Benchmark for CsMoO2F3 (Imma)

Volume
- experiment: 17.89 Å³/atom (diffraction)
- calculated, r2SCAN: 18.36 Å³/atom
- calculated, PBE: 19.8 Å³/atom
- calculated, r2SCAN+rVV10: 17.65 Å³/atom
- calculated, HSE06: 19.19 Å³/atom